{"compound": "MgAg2MnO4", "space_group": "P2/m", "system": "(001) in-plane biaxial strain of -1.5%", "method": "N12", "mean atomic volume [Å³/atom]": 11.3}
{"compound": "Mg4NiPtS8", "space_group": "C2/m", "system": "-0.8% [100] uniaxial strain", "method": "r2SCAN", "mean atomic volume [Å³/atom]": 19.3}
{"compound": "Mg4TiSnO8", "space_group": "P-1", "system": "(001) in-plane biaxial strain of -1.5%", "method": "PBEsol", "mean atomic volume [Å³/atom]": 11.9}
{"compound": "ZnGeN2", "space_group": "R-3m", "method": "PBEsol", "mean atomic volume [Å³/atom]": 13.0, "lab value": "ZnGeN2 (Pna21): volume = 11.40 Å³/atom (diffraction)"}
{"compound": "TiZnGa2", "space_group": "P4/mmm", "method": "r2SCAN", "mean atomic volume [Å³/atom]": 14.8}
{"compound": "Al2GeSe", "space_group": "I-42d", "method": "r2SCAN+D3(BJ)", "mean atomic volume [Å³/atom]": 23.5}
{"compound": "BaNbSb2O8", "space_group": "P-3m1", "method": "r2SCAN", "mean atomic volume [Å³/atom]": 18.1}
{"compound": "RhSn", "space_group": "P213", "system": "at 4.5 GPa", "method": "BEEF-vdW", "mean atomic volume [Å³/atom]": 17.3, "lab value": "RhSn (P213) at ambient pressure: volume = 16.92 Å³/atom (diffraction)"}
{"compound": "C4H6N4O4", "space_group": "R-3", "method": "rVV10", "mean atomic volume [Å³/atom]": 9.1, "lab value": "volume = 9.41 Å³/atom (293 K, diffraction)"}
{"compound": "RbVP2O8", "space_group": "C2/m", "method": "HSE06", "mean atomic volume [Å³/atom]": 14.8, "lab value": "RbVP2O8 (P21/c): volume = 14.31 Å³/atom (diffraction)"}
{"compound": "Ag6CdGe", "space_group": "P4/mmm", "method": "LDA", "mean atomic volume [Å³/atom]": 16.5}
{"compound": "Ba2Au4Zn3Ga", "space_group": "P-4m2", "system": "(001) in-plane biaxial strain of +1.5%", "method": "MACE-MPA-0 (machine-learned potential)", "mean atomic volume [Å³/atom]": 23.8}